{"compound": "NaAgCl2", "space_group": "R-3m, no. 166", "method": "PBE", "lowest optical-branch frequency at the BZ center (negative for an imaginary mode) [cm-1]": 69.08, "average ε∞": 3.357, "orientationally averaged refractive index in the long-wavelength limit": 1.832, "birefringence (ne − no)": -0.060}
{"compound": "In2GaP3", "space_group": "C222_1, no. 20", "method": "MACE-MPA-0 (machine-learned potential)", "lowest optical-branch frequency at the BZ center (negative for an imaginary mode) [cm-1]": 68.86}
{"compound": "CrMoO6", "space_group": "P4mm, no. 99", "method": "PBE", "lowest optical-branch frequency at the BZ center (negative for an imaginary mode) [cm-1]": -613.6}
{"compound": "LiVO2", "space_group": "R-3m", "method": "PBEsol", "lowest optical-branch frequency at the BZ center (negative for an imaginary mode) [cm-1]": 278.6}
{"compound": "Ba2PCl", "space_group": "R-3m, no. 166", "system": "ε_[1-100] = +1.5%, uniaxial", "method": "PBE", "lowest optical-branch frequency at the BZ center (negative for an imaginary mode) [cm-1]": 69.07}
{"compound": "MgZn3Se4", "space_group": "P3m1, no. 156", "method": "PBEsol", "lowest optical-branch frequency at the BZ center (negative for an imaginary mode) [cm-1]": 37.56, "average ε∞": 6.659, "orientationally averaged refractive index in the long-wavelength limit": 2.580}
{"compound": "Sn2GeSi", "space_group": "R3m, no. 160", "method": "PET-OMAD-S (machine-learned potential)", "lowest optical-branch frequency at the BZ center (negative for an imaginary mode) [cm-1]": 40.55}
{"compound": "rocksalt InN", "space_group": "Fm-3m, no. 225", "system": "+1.6% equibiaxial strain in (001)", "method": "MACE-MPA-0 (machine-learned potential)", "lowest optical-branch frequency at the BZ center (negative for an imaginary mode) [cm-1]": 131.5}
{"compound": "In2Ga3AlSb6", "space_group": "P3m1", "method": "PBE+D3(BJ)", "lowest optical-branch frequency at the BZ center (negative for an imaginary mode) [cm-1]": 24.50}
{"compound": "HfZrGe2N4", "space_group": "Pmm2, no. 25", "method": "MACE-MPA-0 (machine-learned potential)", "lowest optical-branch frequency at the BZ center (negative for an imaginary mode) [cm-1]": -205.3}
{"compound": "wurtzite ZnO", "space_group": "P63mc", "system": "-1.5% uniaxial strain along [11-20]", "method": "PET-OMat-S+D3(BJ) (machine-learned potential)", "lowest optical-branch frequency at the BZ center (negative for an imaginary mode) [cm-1]": 93.11}
{"compound": "zincblende HfC", "system": "ε_[111] = +2.4%, uniaxial", "method": "rev-vdW-DF2", "lowest optical-branch frequency at the BZ center (negative for an imaginary mode) [cm-1]": 545.6}
{"compound": "SnSi4Ge5", "space_group": "I-4, no. 82", "method": "PET-MAD-S 1.6 (machine-learned potential)", "lowest optical-branch frequency at the BZ center (negative for an imaginary mode) [cm-1]": 97.85}
{"compound": "CaMg4Sc", "space_group": "P-6m2, no. 187", "method": "MACE-MPA-0 (machine-learned potential)", "lowest optical-branch frequency at the BZ center (negative for an imaginary mode) [cm-1]": 81.14}
{"compound": "KBrF6", "space_group": "R-3", "method": "SevenNet-l3i5 (machine-learned potential)", "lowest optical-branch frequency at the BZ center (negative for an imaginary mode) [cm-1]": 14.18}
{"compound": "In3GaS4", "space_group": "Cmmm, no. 65", "method": "PET-MAD-S 1.6 (machine-learned potential)", "lowest optical-branch frequency at the BZ center (negative for an imaginary mode) [cm-1]": -145.5}
{"compound": "RuIr", "space_group": "P-6m2, no. 187", "system": "-1.2% equibiaxial strain in (0001)", "method": "PBE", "lowest optical-branch frequency at the BZ center (negative for an imaginary mode) [cm-1]": 156.8}
{"compound": "wurtzite CuCl", "space_group": "P6_3mc, no. 186", "system": "ε_[1-100] = -1%, uniaxial", "method": "GFN1-xTB (tight binding)", "lowest optical-branch frequency at the BZ center (negative for an imaginary mode) [cm-1]": 50.61}
{"compound": "PdCo3", "space_group": "Cmmm, no. 65", "method": "EAM (force field)", "lowest optical-branch frequency at the BZ center (negative for an imaginary mode) [cm-1]": 94.82}
{"compound": "4H-Au", "space_group": "P63/mmc", "method": "PBEsol", "lowest optical-branch frequency at the BZ center (negative for an imaginary mode) [cm-1]": 28.96}
{"compound": "C15 YIr2", "method": "r2SCAN", "lowest optical-branch frequency at the BZ center (negative for an imaginary mode) [cm-1]": 55.53}
{"compound": "Mg3ZnO4", "space_group": "R-3m", "system": "+1% uniaxial strain along [11-20]", "method": "MACE-MPA-0 (machine-learned potential)", "lowest optical-branch frequency at the BZ center (negative for an imaginary mode) [cm-1]": 110.5}
{"compound": "NiAs-type MoN", "space_group": "P63/mmc", "system": "-0.5% uniaxial strain along [0001]", "method": "PBEsol", "lowest optical-branch frequency at the BZ center (negative for an imaginary mode) [cm-1]": 126.5}
{"compound": "SiC", "space_group": "R-3m, no. 166", "method": "GFN1-xTB (tight binding)", "lowest optical-branch frequency at the BZ center (negative for an imaginary mode) [cm-1]": 202.4}
{"compound": "SrC2-I", "method": "PBEsol", "lowest optical-branch frequency at the BZ center (negative for an imaginary mode) [cm-1]": 194.6, "average ε∞": 3.724}
{"compound": "rutile GeO2", "space_group": "P4_2/mnm, no. 136", "method": "r2SCAN+D3(BJ)-ATM", "lowest optical-branch frequency at the BZ center (negative for an imaginary mode) [cm-1]": 165.1, "average ε∞": 3.991, "orientationally averaged refractive index in the long-wavelength limit": 1.998, "measured": "electronic permittivity 4.4 (along c), refractive index 2.016 (crystalline, 6-coordinated Ge, at 589 nm, mean over crystal directions if anisotropic)"}
{"compound": "K4BeAs2", "space_group": "R-3m, no. 166", "method": "PET-MAD-S 1.6+D3(BJ) (machine-learned potential)", "lowest optical-branch frequency at the BZ center (negative for an imaginary mode) [cm-1]": 41.35}
{"compound": "PdPtZn2", "space_group": "P4/mmm, no. 123", "method": "PBE", "lowest optical-branch frequency at the BZ center (negative for an imaginary mode) [cm-1]": 101.0}
{"compound": "Hf2Cd", "space_group": "I4/mmm", "method": "MACE-MPA-0 (machine-learned potential)", "lowest optical-branch frequency at the BZ center (negative for an imaginary mode) [cm-1]": 81.26}
{"compound": "Ga2TeSe", "system": "two-dimensional structure, uniaxially strained in-plane by +2%, normal to a shortest lattice vector", "method": "SevenNet-l3i5+D3(BJ) (machine-learned potential)", "lowest optical-branch frequency at the BZ center (negative for an imaginary mode) [cm-1]": 35.26}
{"compound": "Ta4GeC3", "space_group": "P-43m, no. 215", "method": "PET-OMAD-S (machine-learned potential)", "lowest optical-branch frequency at the BZ center (negative for an imaginary mode) [cm-1]": 77.20}
{"compound": "Sr2InTaO6", "space_group": "I4/m", "method": "PBEsol", "lowest optical-branch frequency at the BZ center (negative for an imaginary mode) [cm-1]": -76.95, "average ε∞": 4.501, "orientationally averaged refractive index in the long-wavelength limit": 2.122, "birefringence (ne − no)": 0.028}